DFT results

crystal	symmetry	system	experiment	theory	remark	result
HfZr2S6	#162	nanosheet, 3-layer stack	-	HSEsol	-	calculated smallest direct gap 2.355 eV
orthorhombic TlO4Cl	Pnma	(001) surface, 7.5 Å film	-	PBEsol	-	CBM depth below vacuum 2.50 eV
Y3Te2Se	#139	-	-	r2SCAN	-	average volume per atom 27.7 Å3/atom
Fe2Al	-	(0001)-oriented film, approx. thickness: 10 Å, orientation: {111} (parent cubic basis), substitution: Co for outermost Fe	-	mBEEF	-	net spin moment 1.45 μ_B/atom
TiAl3-type Pd3In	#139	titanium incorporated on the indium sublattice, 1-in-8 replacement	-	PET-OMat-S (machine-learned potential)	-	substitution energy E_sub -0.52 eV
CoCuSn4	R-3m	-	-	SevenNet-l3i5 (machine-learned potential)	-	single-crystal elastic constant C44 22.02 GPa; ν_VRH 0.387; polycrystalline longitudinal elastic wave velocity v_l 3.461 km/s; shear sound speed (polycrystalline) 1.484 km/s; Θ_D (elastic) 179.6 K
HfTi4C2N3	#107	niobium incorporated on the hafnium sublattice, 1-in-5 replacement	-	HSE06	-	substitution energy E_sub 1.18 eV
Hf2Te3	#11	-	-	r2SCAN	-	formation energy per atom -0.91 eV atom⁻¹
hexagonal Pd2Ge	P-62m	Bi substituting for Ge (site 1 of 2), 11.1% Bi	-	HSE06	-	mean density of states in a window of roughly ±0.4 eV centred on E_F 0.163 states/eV per atom
Sc5Bi3SbTe	Cm	-	-	GAM	-	mean density of states in a window of roughly ±0.4 eV centred on E_F 0.376 states/eV per atom
Sc2TaNbO8	I-4	-	-	SevenNet-0 (machine-learned potential)	-	formation energy per atom -3.08 eV atom⁻¹
Mn2Ni3Si	#194	-	-	LDA	-	mean density of states in a window of roughly ±0.4 eV centred on E_F 0.768 states/eV per atom; degree of spin polarisation around E_F -29.15 %; max. atomic spin moment m_s 3.538 μ_B
CaBi2O6	#162	(11-20) slab, 11.1 Å thick	-	LDA	-	CBM depth below vacuum 6.57 eV
KAg2AlF6	#148	-	-	LDA	-	calculated max. energy gap near E_F 2.164 eV; calculated highest occupied to lowest unoccupied eigenvalue gap 2.164 eV
MgO8Cl2	#14	nitrogen incorporated on the oxygen sublattice (site 4 of 4), 1-in-32 replacement	-	r²SCAN+rVV10	-	total magnetic moment per cell 1 μ_B; max. atomic spin moment m_s 0.519 μ_B
Mg2CdHgTe4	#38	iodine incorporated on the tellurium sublattice (next to 1 Cd, 1 Hg and 2 Mg), 1-in-16 replacement	-	MACE-MPA-0 (machine-learned potential)	-	substitution energy E_sub 0.07 eV
Zr2Pt3S5Se5	#156	neutral vacant selenium site (site 5 of 5), vs. pure elements, 45 atoms/cell	-	rVV10	-	ΔE_f 2.94 eV
InGa2As2Sb	#1	-	-	PET-OMAD-S (machine-learned potential)	-	G_Hill 28.48 GPa; Young's modulus E in the Hill approximation 72.68 GPa; ν_VRH 0.276; polycrystalline longitudinal elastic wave velocity v_l 4.081 km/s; shear sound speed (polycrystalline) 2.270 km/s; Θ_D (elastic) 253.0 K
Ag4In	#166	(10-11) slab, 10.3 Å thick	-	LDA	doubtful	mean density of states in a window of roughly ±0.2 eV centred on E_F 0.290 states/eV per atom
Nb3ReSe8	#8	nanosheet, 1L	-	r²SCAN+D3(BJ)	-	CBM depth below vacuum 5.33 eV
beta-SbO2	-	-	volume 12.66 Å³/atom (diffraction)	PBEsol	-	average volume per atom 12.8 Å3/atom
La3Au2	Fmmm	-	-	LDA	-	mean density of states in a window of roughly ±0.4 eV centred on E_F 1.137 states/eV per atom
BaB2GeO6	#148	-	-	r2SCAN	-	a 4.852 Å; lattice parameter c 17.27 Å
SrIn2N2	#194	(11-20) slab, 5.2 Å thick	-	BEEF-vdW	-	E_vac − E_F 3.55 eV
NbMoS2Se2	#8	nanosheet, 2-layer stack	-	rev-vdW-DF2	doubtful	E_vac − E_F 5.74 eV
AgVF6	#132	neutral vanadium on the silver site, supercell of 32 atoms	-	HSE06	doubtful: differences from other cells or methods may come from unequal k-meshes, smearings or other settings	max. atomic spin moment m_s 1.613 μ_B
TiVMoCo	#216	(110) slab, 4.2 Å thick	-	HSE06	-	mean density of states in a window of roughly ±0.2 eV centred on E_F 0.622 states/eV per atom
TiAuZnGa	#2	-	-	BEEF-vdW	-	average volume per atom 16.4 Å3/atom
ScGa2Al3N6	#156	phosphorus incorporated on the nitrogen sublattice (site 4 of 6), 1-in-18 replacement	-	PBEsol	-	calculated max. energy gap near E_F 2.312 eV; calculated highest occupied to lowest unoccupied eigenvalue gap 2.312 eV
FeTi2Si2	#12	(010) slab, 7.5 Å thick	-	HSE06	doubtful: it includes the strain energy of another functional's geometry	γ_surf 1.97 J m-2
In5AsSb4	#12	neutral indium on the antimony site (site 1 of 2), supercell of 30 atoms	-	SOGGA	-	mean density of states in a window of roughly ±0.4 eV centred on E_F 0.514 states/eV per atom
WTi2VC4	#166	-	-	HSE06	-	mean density of states in a window of roughly ±0.4 eV centred on E_F 0.286 states/eV per atom